Calculated properties

Crystal; Symmetry; Method; Result; experiment
KB3O5 (potassium triborate); P2_12_12_1; r²SCAN+rVV10; mean atomic volume 11.2 A^3/atom; -
RbFeO(SO4); Pca2_1; DFT (r2SCAN); calculated direct gap Eg^dir 2.39 eV; -
K2Sn(OH)6 (potassium hexahydroxostannate(IV)); R-3; DFT-PBE; magnetic moment 0.00 μB/atom; -
PtHg4; Im-3m; DFT (r2SCAN); formation energy -0.15 eV/atom; formation enthalpy -82 kJ/mol (quoted)
TlAg3Se2; P-3m1; hybrid DFT (HSE06); formation energy -0.22 eV/atom; TlAg3Se2 (phase not stated): formation enthalpy -0.2018 eV/atom (298 K, EMF)
KFeO3; P4mm; DFT (r2SCAN); "largest atom-resolved magnetic moment 2.07 μ_B; net magnetization 0.57 T; modulus of the electron spin polarization P(EF) 17 %; energy of the lowest non-ferromagnetic order relative to the ferromagnetic state 4 meV per magnetic atom"; -
Cs2NiO2; I4/mmm; DFT-PBE; "largest atom-resolved magnetic moment 1.17 μ_B; net magnetization 0.00 T; energy of the lowest non-ferromagnetic order relative to the ferromagnetic state -6 meV per magnetic atom"; -
scheelite-type SrZnF4; -; DFT-PBE; calculated direct gap Eg^dir 5.08 eV; -
La4Ni3O8; I4/mmm; r²SCAN+U; mean atomic volume 13.9 A^3/atom; volume 13.72 Å³/atom (diffraction)
Fr2MgI4; I4/mmm; r²SCAN+rVV10; calculated direct gap Eg^dir 3.50 eV; -
NiTeO4; Pnc2; r²SCAN+U; magnetic moment 0.00 μB/atom; -
MnBe2; P6_3/mmc; DFT (r2SCAN); stabilization energy of the lowest collinear or noncollinear state relative to the ferromagnet 226 meV per magnetic atom; -